* CoPd₂Sc in P4/mmm, tetragonal: MACE-MPA-0 (machine-learned potential) formation energy from the elements -0.5 eV atom⁻¹
* C₄OS₅ in Pc, monoclinic, P = 4 GPa: rVV10 hole effective mass mh* harmonically averaged over directions 1.461 m₀
* Ni₃Fe₂Co₂ in Cm, monoclinic: GGA-PBEsol volume per atom 11 Å³ per atom
* Al₂PtSr in P2₁/m, monoclinic: PET-OMat-S (machine-learned potential) volume per atom 22 Å³ per atom
* Cu₂SrGeS₄ in I4̄2m, tetragonal: r²SCAN volume per atom 20 Å³ per atom [experimental value: Cu2SrGeS4 (P32): volume 20.81 Å³/atom (diffraction)]
* Ga₂Ni₁₂WTa in I4/mmm, tetragonal: MACE-MPA-0 (machine-learned potential) volume per atom 12 Å³ per atom
* CBrN in Pmmn, orthorhombic, (010) plane strained biaxially by +0.8%: HSE06+D3 computed energy gap 6.5 eV
* Al₂Ga₃SbN₃As₃ in P31m, trigonal: LDA (remark: doubtful: it includes the strain energy of another functional's geometry) formation energy from the elements -0.1 eV atom⁻¹